Calculations on a sheet of Ga2SeS (C2/m) (2 layers) with HSE06@PBE yield a calculated smallest direct gap of 2.623 eV.
When ZrO2 (tetragonal, P42/nmc) is measured, the smallest direct gap is 5.87 eV (film, nanostructure, 5 nm layers in Al2O3 nanolaminate, Al2O3 absorption subtracted, optical transmission and reflection). With HSE06@PBE, we obtain for the (101) surface of ZrO2 (P4_2/nmc) (d_slab = 11.8 Å) a calculated smallest direct gap of 5.837 eV.
Calculations on a sheet of GeBrI (P3m1) (1 layer) with HSE06@PBE yield a calculated smallest direct gap of 3.574 eV.
With HSE06@PBE, we obtain for the (001) surface of Ruddlesden-Popper Ba2PbO4 (I4/mmm) (6.7 Å film) a calculated smallest direct gap of 2.999 eV.
With GLLB-SC, we obtain for an isolated sheet of GeAsSe (Pnna) (1-layer slab) a calculated smallest direct gap of 3.221 eV.
With DFT-PBE, we obtain for ordered MgS0.5Se0.5 (R3m) a calculated smallest direct gap of 2.635 eV.
In the lab, bulk TiO2 (rutile, P42/mnm) shows a smallest direct gap of 3.2 eV. With DFT-HSE06, we obtain for the (001) surface of rutile TiO2 (P4_2/mnm) (d_slab = 4.4 Å) a calculated smallest direct gap of 3.068 eV.
With DFT-PBEsol, we obtain for the (10-10) surface of AgLiCl2 (R-3m) (d_slab = 6.4 Å) a calculated smallest direct gap of 1.287 eV.
With DFT-HSE06, we obtain for the (11-20) surface of In2GaPAs2 (P3m1) (d_slab = 8.4 Å) a calculated smallest direct gap of 1.718 eV.
Calculations on the (010) surface of ordered Mg0.5Cd0.5Se (Pmn2_1) (d_slab = 8.5 Å) with HSE06@PBE yield a calculated smallest direct gap of 2.984 eV.
Calculations on the (11-20) surface of NaYS2 (R-3m) (d_slab = 6.0 Å) with HSE06@PBE yield a calculated smallest direct gap of 2.884 eV.
Experiment gives bulk HfO2 (monoclinic, P21/c) a smallest direct gap of 5.61 eV (powder, 300 K, diffuse reflectance). Calculations on the (100) surface of ferroelectric orthorhombic HfO2 (d_slab = 5.2 Å) with HSE06@PBE yield a calculated smallest direct gap of 5.922 eV.